Simulation summary

With TM, we obtain for Cs4Rb2PAs (P-6m2) a density of states within about 0.2 eV of the Fermi energy of 0.496 states/eV per atom.
Calculations on ZrTaRu2 (Fm-3m, No. 225) with r2SCAN meta-GGA yield an average volume per atom of 16.4 Å^3/atom.
With PET-OMat-S+D3(BJ) (machine-learned potential), we obtain for Sc2S2Se (R-3m) an average volume per atom of 21.7 Å^3/atom.
Calculations on LiSH (Ama2, No. 40) with r2SCAN+rVV10 yield a calculated Eg of 3.86 eV.
Calculations on scheelite-type YVO4 (I41/a) with HSE06 hybrid DFT (remark: doubtful: it includes the strain energy of another functional's geometry) yield a relative energy vs. the I41/amd polymorph of 45.56 meV per atom.
With r2SCAN+rVV10, we obtain for TaTi2Al4 (I4/mmm, No. 139) a heat of formation of -0.31 eV per atom.
Calculations on NaLi2AcP2 (P-3m1, No. 164) with HSEsol yield a calculated Eg of 1.39 eV.
Calculations on ordered Sc0.75In0.25N (Pmmm, No. 47) (biaxially strained by +2.4% in the (010) plane) with DFT (PBEsol) (remark: without LO-TO splitting) yield a top zone-centre optical mode of 570 1/cm.
Calculations on Cd3BeSeTe3 (Pmm2, No. 25) with ωB97X yield a calculated minimum direct band gap of 5.820 eV.
With r2SCAN+D3(BJ)+SOC, we obtain for AuHg2GaS4 (I-42m, No. 121) a heat of formation of -0.39 eV per atom.
Calculations on BiInO3 (Pna21) with HSE06 hybrid DFT (remark: without LO-TO splitting) yield a top zone-centre optical mode of 607 1/cm.
With PBEsol+SOC, we obtain for VSnTaS6 (P3m1, No. 156) a density of states within about 0.2 eV of the Fermi energy of 0.377 states/eV per atom, a largest local spin magnetic moment μ_spin of 1.125 μB and a largest single-atom μ_orb (magnitude) of 0.014 μB.
With PET-OMAD-S (machine-learned potential), we obtain for BaLuAgSe3 (Cmcm, No. 63) a polycrystalline shear modulus in the Voigt-Reuss-Hill approximation of 20.44 GPa, a polycrystalline Young's modulus (Hill) of 52.93 GPa, a Voigt-Reuss-Hill Poisson ratio ν_VRH of 0.295, an aggregate compressional wave velocity VP of 3.143 km/s, an aggregate shear-wave velocity VS of 1.695 km/s and an elastic Debye temperature θD of 191.2 K.
Calculations on SrCu2SiS4 (I-42m, No. 121) with r2SCAN meta-GGA yield a lowest optical phonon frequency at Γ (imaginary shown as negative) of 57.50 1/cm, a lattice thermal conductivity at 300 K, averaged over x, y and z of 1.030 W/mK, a κL (⊥ c, 300 K) of 1.153 W/mK, a c-axis lattice thermal conductivity at 300 K of 0.782 W/mK and a lattice thermal conductivity (κxx + κyy + κzz)/3 at 300 K with one isotope per element of 1.031 W/mK.
With DFT (PBEsol), we obtain for CuAlSTe (Cc, No. 9) a lowest optical phonon frequency at Γ (imaginary shown as negative) of 68.93 1/cm, a one-third of the trace of the high-frequency dielectric tensor of 8.844 and a n∞ (orientational average) of 2.974.
With DFT (PBEsol), we obtain for Ga5N2As3 (R3m, No. 160) (under an applied pressure of 3 GPa) a lowest optical phonon frequency at Γ (imaginary shown as negative) of 42.33 1/cm.
Calculations on trigonal Se (P3121) (+3% uniaxial strain along [0001]) with r2SCANh yield a calculated minimum direct band gap of 1.353 eV. In experiments on unstrained Se (P3221), the smallest direct gap is 1.95 eV (at an unstated temperature).
Calculations on ZnSnSe (P3m1) (on the lattice of HgSnSe) with DFT-LDA yield a density of states within about 0.2 eV of the Fermi energy of 0.351 states/eV per atom and an average band velocity magnitude at EF of 6.928 10⁵ m/s.
Calculations on TiNi2 (Cmcm, No. 63) (+2% strain along the [010] axis, no transverse cell relaxation) with HSE06 hybrid DFT yield a total energy per atom referenced to zero strain of 3.810 meV per atom and a uniaxial stress σ (positive in tension) of 4.809 GPa.
With N12-SX, we obtain for MnFeTe2 (P-4m2, No. 115) a calculated Eg of 0.00 eV.
Calculations on ordered Zn0.5Hg0.5Se0.75Te0.25 (P3m1, No. 156) with N12-SX yield a calculated Eg of 0.55 eV.
Calculations on Ga4N3As (Pmm2, No. 25) with HSEsol (remark: without LO-TO splitting) yield a top zone-centre optical mode of 633 1/cm.
Calculations on ordered Cd0.4Hg0.6S (R3m, No. 160) with r2SCAN meta-GGA (remark: without LO-TO splitting) yield a top zone-centre optical mode of 288 1/cm.
With r2SCAN meta-GGA, we obtain for W2MoB2 (P4/mbm, No. 127) a calculated Eg of 0.00 eV.